DD-r²SCANH run on wurtzite BP [P63mc] finished: calculated Eg (direct) = 3.571 eV; vs experiment: BP (F-43m): smallest direct gap 4.25 eV (film, photo- and electroreflectance)
rSCAN run on YSc2AlN4 [Cmmm], (010) plane strained biaxially by +2.4% finished: calculated Eg (direct) = 0.638 eV
HSE06+D3(BJ) run on 1T-HfS2 [P-3m1], at 1 GPa finished: calculated Eg (direct) = 2.603 eV
DFT-HSE06 run on HfSn2GeO8 [C2/m], on the lattice of HfTi2GeO8 finished: calculated Eg (direct) = 4.790 eV
HISS run on Ga6AlP3As4 [R3m] finished: calculated Eg (direct) = 2.130 eV
DFT-PBEsol run on stannite Cu2MgSnS4 finished: calculated Eg (direct) = 0.270 eV; vs experiment: band gap 1.6 eV
TPSSh run on Sc2S3 [R-3c] finished: calculated Eg (direct) = 2.535 eV; vs experiment: Sc2S3 (Fddd): band gap 2.53 eV (powder, diffuse reflection spectroscopy)
DFT-HSE06 run on ordered Cd0.75Zn0.25Se0.75Te0.25 [Pm], (010) plane strained biaxially by -1.6% finished: calculated Eg (direct) = 1.646 eV, strain energy = 3.514 meV atom⁻¹, average in-plane stress (tensile positive) = -1.200 GPa